Computed values

1. AgGaTe2 in R3m: PBE density of states within about 0.2 eV of the Fermi level 0.266 states/eV per atom, mean Fermi velocity 3.252 10⁵ m/s
2. HfSi2 in I4/mmm: PBE volume 16 Å³ per atom [measured: HfSi2 (Cmcm): volume = 16.23 Å³/atom (diffraction)]
3. kesterite-type Cu2Se4SnZn, -1.5% biaxial strain in the (001) plane: r2SCAN lattice constant a 5.614 Å, lattice constant c 11.60 Å, density 5.698 g/cm³, mean distance to the nearest neighbour 2.431 Å, shortest distance from Sn to its first shell of neighbours 2.577 Å, longest distance from Sn to its first shell of neighbours 2.577 Å [measured: unstrained Cu2Se4SnZn (I-4): a = 5.688, c = 11.338 Å (XRD), density = 5.67 g/cm³]
4. PdTe2 in P-3m1, #164, +1.6% biaxial strain in the (0001) plane, other dimensions held: PBEsol calculated band gap 0.0 eV [measured: unstrained PdTe2 (P-3m1): band gap = 0 eV (a metal, no gap)]